First-principles data

Q: What does DFT-PBEsol give for SnHfPb$_{2}$O$_{6}$ in No. 123?
A: The unit-cell parameter a is 4.109 angstrom, the lattice parameter c is 8.141 angstrom, the density is 9.757 g/cc and the mean nearest-neighbour (NN) spacing is 2.207 angstrom.

Q: What does DFT-PBE give for Mg6ZnO7 in R-3m (+0.5% biaxial strain in the (11-20) plane)?
A: The electron band mass is 0.42 m0.

Task: estimate the DFT (LDA) result for BeGeAs$_{2}$ in No. 160 (remark: doubtful).
Answer: softest optical mode frequency at q = 0 (negative if unstable) 74.22 cm⁻¹

Q: What does PET-OMat-S (machine-learned potential) give for PbPtMg$_{2}$ in No. 194 (at 2 GPa)?
A: The average volume per atom is 20.5 Å³ per atom.

Task: estimate the DFT-PBEsol result for Hf$_{2}$ZrSr$_{3}$O$_{9}$ in No. 123 (-2.25% biaxial strain in the (110) plane).
Answer: E$_{strain}$ 15.64 meV atom⁻¹ and ⟨σ$_{∥}$⟩ (tension positive) -8.135 GPa

Task: estimate the DFT (LDA) result for beta-Ge$_{3}$N$_{4}$ in No. 176 (started as P63).
Answer: average volume per atom 11.9 Å³ per atom

Task: estimate the DFT-PBE result for ordered Sn$_{0.5}$Si$_{0.5}$C in No. 156.
Answer: hole effective mass (harmonic mean over directions) 0.458 m0

Q: What does DFT-PBEsol give for Ni$_{2}$FeMnP$_{2}$ in No. 31?
A: The average volume per atom is 10.6 Å³ per atom.

Task: estimate the DFT-PBEsol result for B2 ZnAu in No. 221 (at 8 GPa).
Answer: calculated E$_{g}$ 0.00 eV
When ZnAu (CsCl type, Pm-3m) at ambient pressure is measured, the band gap is 0 eV (a metal, no gap).

Q: What does DFT-PBE give for FeSi-type CoSi (+0.5% biaxial strain in the (111) plane) (remark: without LO-TO splitting)?
A: The maximum zone-center phonon frequency (no LO-TO splitting) is 422 cm⁻¹.
When unstrained CoSi (P213) is measured, the highest zone-centre phonon is 420 cm⁻¹ (single crystal, infrared reflectivity).

Q: What does PBE+U give for V$_{2}$LaK$_{2}$O$_{7}$ in No. 11?
A: The maximum atom-resolved spin moment is 0.990 Bohr magnetons.

Task: estimate the PBEsol+SOC result for diamond-cubic Ge in Fd-3m.
Answer: average volume per atom 22.8 Å³ per atom
Measurements on it find a volume of 22.63 Å³/atom (diffraction).

Q: What does r²SCAN+rVV10 give for wurtzite GeC in No. 186 (started as wurtzite)?
A: The E$_{f}$ is 0.33 eV per atom.

Q: What does vdW-DF2 give for Hf$_{5}$N$_{5}$O$_{2}$ in No. 12 (-0.5% uniaxial strain along [010])?
A: The average volume per atom is 12.3 Å³ per atom.

Task: estimate the DFT-PBEsol result for Cu$_{2}$YKO$_{4}$ in No. 38.
Answer: calculated E$_{g}$ 0.00 eV

Q: What does DFT-r2SCAN give for a sheet of SnTiSSe$_{3}$ (+3% uniaxial strain along a shortest lattice vector, other dimensions held)?
A: The near-Fermi-level density of states (DOS, window half-width ≈ 0.2 eV) is 0.179 states/eV per atom, the E$_{strain}$ is 5.826 meV atom⁻¹ and the σ$_{2D}$ (uniaxial, tensile positive) is 1.633 N/m.